r²SCAN+rVV10 predicts that perovskite gadolinium manganite has a spin moment of Gd of 6.85 μB and a spin moment of Mn of 3.27 μB. LAK gives GdRh2Si2 [I4/mmm] a spin moment of Gd of 7.12 μB. optB88-vdW predicts that Gd5Si3 [P63/mcm] has a spin moment of Gd of 7.10 μB. DFT (r2SCAN) predicts that gadolinium copper oxide [I4/mmm] has a spin moment of Gd of 6.85 μB and a spin moment of Cu of 0.48 μB. vdW-DF-cx predicts that GGG garnet has a spin moment of Gd of 6.83 μB. DFT (r2SCAN) predicts that CsGdZnTe3 [Cmcm] has a spin moment of Gd of 7.02 μB. BEEF-vdW gives gadolinium sesquioxide [Ia-3] a spin moment of Gd of 6.82 μB. LAK gives perovskite gadolinium scandium oxide a spin moment of Gd of 6.91 μB. optB88-vdW gives C15 GdPt2 a spin moment of Gd of 6.92 μB. HSEsol gives Gd4GaSbS9 [Aea2] a spin moment of Gd of 6.98 μB. r²SCAN+D4 predicts that gadolinium orthoaluminate perovskite [Pnma] has a spin moment of Gd of 6.86 μB. In the lab, it shows an ordered moment of 6.1 μB (for Gd, below 0.83 of the Néel temperature, neutron diffraction). optB86b-vdW gives α-elemental gadolinium a spin moment of Gd of 7.22 μB. Experiment gives Gd (P63/mmc) an ordered moment of 6.44 μB (single crystal, for Gd, local 4f moment by spin density integration, below saturation at unstated measurement temperature, excludes conduction electron polarization, polarized neutron diffraction). DFT (LDA) gives gadolinium monoarsenide [Fm-3m] a spin moment of Gd of 6.91 μB. BLYP predicts that GdIr2 [Fd-3m] has a spin moment of Gd of 6.95 μB. rev-vdW-DF2 predicts that half-Heusler GdPdBi has a spin moment of Gd of 6.95 μB. DFT (r2SCAN) gives C15 GdRh2 a spin moment of Gd of 7.13 μB. rev-vdW-DF2 predicts that GdAg2 [I4/mmm] has a spin moment of Gd of 6.98 μB. PBE0 gives gadolinium ferrite [Pnma] a spin moment of Gd of 6.87 μB and a spin moment of Fe of 3.98 μB. B3LYP predicts that Ba2GdNbO6 [I4/m] has a spin moment of Gd of 6.85 μB. HSEsol gives GdB6 [Pm-3m] a spin moment of Gd of 7.05 μB. As measured, it has an ordered moment of 6.9 μB (for Gd, by neutron diffraction). AM05 gives Ba2GdInSe5 [Cmc21] a spin moment of Gd of 6.88 μB. DFT (LDA) predicts that GdRh [Pm-3m] has a spin moment of Gd of 6.92 μB and a spin moment of Rh of 0.00 μB. vdW-DF-cx predicts that GdPd3 [Pm-3m] has a spin moment of Gd of 6.93 μB. revPBE predicts that C15 GdFe2 [Fd-3m] has a spin moment of Gd of 7.37 μB and a spin moment of Fe of 2.29 μB.